Computed values

GdNp$_{2}$O$_{2}$Se$_{3}$ (I4/mmm)
functional: r²SCAN
mean atomic volume: 22 Å3/atom

Pt4Ga3Ge (Pm)
functional: r²SCAN
mean atomic volume: 16 Å3/atom

Y$_{5}$Ir$_{2}$In (I4/mcm)
functional: r²SCAN
mean atomic volume: 26 Å3/atom

PbIn$_{2}$I$_{8}$ (C2/m)
functional: r2SCAN+rVV10
mean atomic volume: 44 Å3/atom

Y5Mg13Cu5 (Cmcm)
functional: r²SCAN
mean atomic volume: 22 Å3/atom

AgAu$_{6}$Zn$_{2}$ (C2/m)
functional: r²SCAN
mean atomic volume: 17 Å3/atom

V2Br3Cl3 (P1)
functional: r2SCAN+U+rVV10
mean atomic volume: 26 Å3/atom

Sc$_{3}$IBr$_{7}$ (Cm)
functional: r2SCAN+rVV10
mean atomic volume: 30 Å3/atom

C$_{2}$H$_{6}$CdCl$_{2}$N$_{10}$ (P2$_{1}$/c)
functional: r2SCAN+rVV10
mean atomic volume: 11 Å3/atom
experiment: volume = 11.79 Å³/atom (296 K, diffraction)

Zr11Fe4Zn9 (Cmmm)
functional: r²SCAN
mean atomic volume: 18 Å3/atom

C$_{7}$H$_{4}$AsF$_{7}$N$_{4}$S$_{3}$ (P$\bar{1}$)
functional: r2SCAN+rVV10
mean atomic volume: 12 Å3/atom

CoHfBr$_{6}$ (P$\bar{3}$1c)
functional: r2SCAN+U+rVV10
mean atomic volume: 29 Å3/atom

Sc$_{4}$RuRh$_{2}$Sn (R$\bar{3}$m)
functional: r²SCAN
mean atomic volume: 18 Å3/atom

W$_{2}$MoTe$_{2}$Se$_{2}$S$_{2}$ (P3m1)
functional: r2SCAN+rVV10
mean atomic volume: 22 Å3/atom

Ba$_{2}$Ir$_{3}$Sn$_{5}$ (Ibam)
functional: r²SCAN
mean atomic volume: 24 Å3/atom

Y$_{8}$IrGe$_{3}$Te$_{4}$ (R$\bar{3}$m)
functional: r2SCAN+rVV10
mean atomic volume: 27 Å3/atom

NaC$_{6}$O$_{2}$Br$_{4}$ (P2$_{1}$/c)
functional: r2SCAN+rVV10
mean atomic volume: 17 Å3/atom
experiment: volume = 17.77 Å³/atom (100 K, diffraction)

V$_{2}$Se$_{3}$ (C2/c)
functional: r²SCAN
mean atomic volume: 20 Å3/atom

Sr5Mg19Ge12 (P-62m)
functional: r²SCAN
mean atomic volume: 23 Å3/atom

ordered NaGa$_{0.5}$Al$_{0.5}$Se$_{2}$ (I$\bar{4}$)
functional: r2SCAN+rVV10
mean atomic volume: 26 Å3/atom

Mo3Ga8 (C2/m)
functional: r²SCAN
mean atomic volume: 15 Å3/atom

SrMgAlSn$_{2}$ (I$\bar{4}$m2)
functional: r²SCAN
mean atomic volume: 27 Å3/atom

Na$_{2}$YMoF$_{8}$ (P2/m)
functional: r2SCAN+U
mean atomic volume: 13 Å3/atom

Li$_{7}$Cu$_{6}$O$_{12}$ (P$\bar{1}$)
functional: r²SCAN
mean atomic volume: 10 Å3/atom

Cs$_{2}$OSeCl$_{4}$ (Cmcm)
functional: r2SCAN+rVV10
mean atomic volume: 31 Å3/atom

La$_{3}$RhNTe (P2$_{1}$/m)
functional: r2SCAN+rVV10
mean atomic volume: 30 Å3/atom

YFeNi (Imma)
functional: r²SCAN
mean atomic volume: 16 Å3/atom

CrNb$_{3}$Se$_{6}$ (P1)
functional: r²SCAN
mean atomic volume: 21 Å3/atom

Rb2NaZrOF5 (I4mm)
functional: r²SCAN
mean atomic volume: 16 Å3/atom

HfPt$_{2}$Zn (I4/mmm)
functional: r²SCAN
mean atomic volume: 16 Å3/atom

CaLa$_{2}$Se$_{4}$ (Fd$\bar{3}$m)
functional: r2SCAN+rVV10
mean atomic volume: 34 Å3/atom

HfS3 (Cmcm)
functional: r2SCAN+rVV10
mean atomic volume: 21 Å3/atom